First-principles data

Task: estimate the PBE+U result for CrMg3O5 (space group P4/nmm).
Answer: lattice parameter a 6.584 angstrom and c 4.788 angstrom

Q: What does PBEsol give for Y3AlP4 (space group Pm-3m)?
A: The volume is 21.0 Å³ per atom.

Task: estimate the HSEsol result for AlN (space group P6_3/mmc) (+1.5% axial strain in the [11-20] direction).
Answer: calculated direct band gap 6.395 eV
As measured, AlN (F-43m) has a smallest direct gap of 5.93 eV (film, spectroscopic ellipsometry).

Q: What does PBEsol give for N5Nb2Ti2V (space group I4mm) (biaxially strained by +1% in the (100) plane)?
A: The electronic DOS in a window of about ±0.2 eV centered on the Fermi energy is 0.517 states/eV per atom and the average in-plane stress (tensile positive) is 4.943 GPa.

Task: estimate the MACE-MPA-0 (machine-learned potential) result for O3RuTi (space group R3c) (+2% axial strain in the [0001] direction).
Answer: strain energy 1.891 meV/atom and uniaxial stress (tension positive) 2.904 GPa

Task: estimate the AM05 result for Nb3Ir (space group Pm-3n) (remark: doubtful: it includes the strain energy of another functional's geometry).
Answer: formation energy -0.40 eV/atom

Task: estimate the PET-OMat-S (machine-learned potential) result for N2RuW (space group P3m1).
Answer: volume 11.5 Å³ per atom

Task: estimate the PBEsol result for a nanosheet of MoS4Sn.
Answer: ⟨d_NN⟩ 2.438 angstrom, out-of-plane distance between the outermost atoms 3.117 angstrom, lattice parameter a 3.277 angstrom, b-axis length 6.212 angstrom and avg. NN distance at the Sn site (6 neighbors) 2.634 angstrom

Q: What does PBE+U give for BaNiCr3O8 (space group R-3m)?
A: The lattice parameter a is 5.887 angstrom and the c is 19.15 angstrom.

Task: estimate the PBE result for CHf4N4Ti (space group R3m) (+1.5% axial strain in the [11-20] direction).
Answer: strain averaged over the two transverse directions -0.376 %

Task: estimate the r²SCAN result for Al3As2P (space group P3m1) (biaxially strained by +1.2% in the (0001) plane).
Answer: strain energy 3.471 meV/atom and average in-plane stress (tensile positive) 2.101 GPa

Task: estimate the PBE+D3(BJ) result for GeSSe (space group P3m1).
Answer: formation energy -0.25 eV/atom